DFT results

RbKCaPbO₄ (P2/m, no. 10) by r2SCAN → density 5.508 g/cm3, ⟨d_NN⟩ 2.379 Å, a 5.940 Å, lattice parameter b 3.482 Å, lattice constant c 6.697 Å, angle β between the conventional lattice vectors a and c 108.4 degrees
Ca₃Ag₂Ge (P4/mmm, no. 123) by r2SCAN → density 4.625 g/cm3, ⟨d_NN⟩ 3.149 Å, a 3.629 Å, lattice constant c 11.14 Å, mean distance between the germanium site and the 8 closest atoms 3.117 Å
Ge₅C₃ (P-4m2, no. 115) by r2SCAN → density 5.530 g/cm3, ⟨d_NN⟩ 2.090 Å, a 3.440 Å, lattice constant c 10.13 Å, mean distance between the carbon site and the 4 closest atoms 1.931 Å
Ni2AuPb (Fm-3m) by r2SCAN → density 14.18 g/cm3, ⟨d_NN⟩ 2.707 Å, a 6.251 Å, mean distance between the lead site and the 8 closest atoms 2.707 Å
MoCu2 (R-3m) by r2SCAN → density 9.365 g/cm3, ⟨d_NN⟩ 2.577 Å, a 2.635 Å, lattice constant c 19.73 Å, mean distance between the copper site and the 12 closest atoms 2.637 Å
V₆IrCo (Pm-3, no. 200) by r2SCAN → density 8.945 g/cm3, ⟨d_NN⟩ 2.386 Å, a 4.693 Å, mean distance between the cobalt site and the 12 closest atoms 2.615 Å
LaTi₂Ir₂ (I4/mmm, no. 139) by r2SCAN → density 10.26 g/cm3, ⟨d_NN⟩ 2.702 Å, a 4.300 Å, lattice constant c 10.84 Å, mean distance between the titanium site and the 4 closest atoms 2.546 Å
Cu₄Ni₂Sn₃Sb₃ (R32, no. 155) by r2SCAN → density 8.313 g/cm3, ⟨d_NN⟩ 2.560 Å, a 7.076 Å, lattice constant c 15.10 Å, average distance from Ni to its 8 nearest neighbors 2.623 Å, average distance from Cu to its 8 nearest neighbors 2.641 Å
La₂AgC (R-3m, no. 166) by r2SCAN → density 6.641 g/cm3, ⟨d_NN⟩ 2.813 Å, a 3.812 Å, lattice constant c 23.71 Å, mean distance between the lanthanum site and the 3 closest atoms 2.644 Å
inverse perovskite Sc₃InN, -1.2% uniaxial strain along [110] by r2SCAN → density 4.991 g/cm3, ⟨d_NN⟩ 2.399 Å, minimum first-shell distance around Sc 2.216 Å, maximum first-shell Sc–neighbour separation r_max 2.233 Å, avg. transverse strain ε_T 0.226 %
AgGa (R-3m, no. 166) by PBEsol → density 8.888 g/cm3, ⟨d_NN⟩ 2.790 Å, a 2.942 Å, lattice constant c 13.28 Å, mean distance between the silver site and the 12 closest atoms 2.866 Å
YHfNO₂ (I2₁2₁2₁, no. 24) by r2SCAN → density 7.962 g/cm3, ⟨d_NN⟩ 2.135 Å, a 5.643 Å, lattice parameter b 5.762 Å, lattice constant c 8.041 Å, average distance from Hf to its 6 nearest neighbors 2.120 Å
rock salt scandium monoselenide, -1% biaxial strain in the (001) plane by r2SCAN → density 5.148 g/cm3, ⟨d_NN⟩ 2.703 Å, minimum first-shell distance around Sc 2.703 Å, maximum first-shell Sc–neighbour separation r_max 2.736 Å, strain perpendicular to the (001) plane 0.220 %
Na₂InSbI₃Br₃ (P1, no. 1) by r2SCAN → density 3.978 g/cm3, ⟨d_NN⟩ 2.937 Å, a 7.684 Å, lattice parameter b 7.704 Å, lattice constant c 8.471 Å, average distance from I to its 4 nearest neighbors 3.218 Å
Cd₂Sn₂NAs₃ (C2, no. 5) by PBEsol → density 6.040 g/cm3, ⟨d_NN⟩ 2.337 Å, a 12.51 Å, lattice parameter b 5.914 Å, lattice constant c 5.781 Å, angle β between the conventional lattice vectors a and c 115.6 degrees
MoGeSi (I4mm, no. 107) by PBEsol → density 7.742 g/cm3, ⟨d_NN⟩ 2.617 Å, a 3.246 Å, lattice constant c 8.008 Å, mean distance between the molybdenum site and the 10 closest atoms 2.653 Å
TaRuSb (F-43m, no. 216) by r2SCAN → density 11.51 g/cm3, ⟨d_NN⟩ 2.665 Å, a 6.154 Å, mean distance between the antimony site and the 4 closest atoms 2.665 Å [measured: a = 6.135 Å (experimental value quoted from Evers et al.)]
BaGa2O4 (I41/a) by r2SCAN → density 5.775 g/cm3, ⟨d_NN⟩ 1.991 Å, a 6.328 Å, lattice constant c 9.786 Å, mean distance between the gallium site and the 4 closest atoms 1.904 Å
MoZn₂ (R-3m, no. 166) by r2SCAN → density 8.539 g/cm3, ⟨d_NN⟩ 2.711 Å, a 2.764 Å, lattice constant c 19.99 Å, mean distance between the zinc site and the 12 closest atoms 2.743 Å
PbHg₂MgTeS₃ (P1, no. 1) by PBEsol → density 6.461 g/cm3, ⟨d_NN⟩ 2.538 Å, a 5.995 Å, lattice parameter b 6.003 Å, lattice constant c 7.036 Å, average distance from Te to its 4 nearest neighbors 2.861 Å
In₃GaB₂As₆ (P3m1, no. 156) by r2SCAN → density 5.452 g/cm3, ⟨d_NN⟩ 2.351 Å, a 3.963 Å, lattice constant c 19.83 Å, mean distance between the boron site and the 4 closest atoms 2.294 Å
CaSn₃PbS₅ (Imm2, no. 44) by HSE06 → density 5.101 g/cm3, ⟨d_NN⟩ 2.855 Å, a 4.116 Å, lattice parameter b 5.833 Å, lattice constant c 20.71 Å, average distance from Pb to its 6 nearest neighbors 2.965 Å
TaMo₂ (Cmme, no. 67) by r2SCAN → density 12.61 g/cm3, ⟨d_NN⟩ 2.713 Å, a 3.187 Å, lattice parameter b 4.594 Å, lattice constant c 13.41 Å, mean distance between the tantalum site and the 14 closest atoms 2.994 Å
RbCdInI₆ (P312, no. 149) by r2SCAN → density 4.302 g/cm3, ⟨d_NN⟩ 3.031 Å, a 7.632 Å, lattice constant c 8.218 Å, mean distance between the iodine site and the 2 closest atoms 2.972 Å
InGa₂AlAs₄ (Amm2, no. 38) by HSE06 → density 4.968 g/cm3, ⟨d_NN⟩ 2.480 Å, a 4.092 Å, lattice parameter b 8.183 Å, lattice constant c 11.60 Å, average distance from In to its 4 nearest neighbors 2.590 Å
Zn₂Ni₃As (R-3m, no. 166) by r2SCAN → density 8.412 g/cm3, ⟨d_NN⟩ 2.380 Å, a 4.953 Å, lattice constant c 10.64 Å, mean distance between the zinc site and the 16 closest atoms 2.819 Å
YMo₂Al₄ (I4/mmm, no. 139) by r2SCAN → density 5.361 g/cm3, ⟨d_NN⟩ 2.666 Å, a 6.719 Å, lattice constant c 5.334 Å, mean distance between the molybdenum site and the 10 closest atoms 2.754 Å [measured: a = 6.748, c = 5.331 Å (YbMo2Al4 type)]
BeZnTe₂ (I-42d, no. 122) by r2SCAN → density 5.382 g/cm3, ⟨d_NN⟩ 2.505 Å, a 5.899 Å, lattice constant c 11.69 Å, mean distance between the beryllium site and the 4 closest atoms 2.461 Å
BaCaSnO₄ (Cmcm, no. 63) by HSE06 → density 5.679 g/cm3, ⟨d_NN⟩ 2.144 Å, a 5.771 Å, lattice parameter b 12.63 Å, lattice constant c 5.779 Å, mean distance between the calcium site and the 9 closest atoms 2.768 Å
InB4Sb5 (Imm2) by r2SCAN → density 6.123 g/cm3, ⟨d_NN⟩ 2.340 Å, a 3.834 Å, lattice parameter b 19.64 Å, lattice constant c 5.525 Å, average first-shell bond length around the Sb site 2.315 Å
ZrAgGa (P-6m2) by r2SCAN → density 8.142 g/cm3, ⟨d_NN⟩ 2.737 Å, a 4.486 Å, lattice constant c 3.146 Å, mean distance between the gallium site and the 3 closest atoms 2.590 Å
Cs₂NaZnF₆ (Fm-3m, no. 225) by PBEsol → density 4.753 g/cm3, ⟨d_NN⟩ 2.231 Å, a 8.681 Å, mean distance between the cesium site and the 12 closest atoms 3.076 Å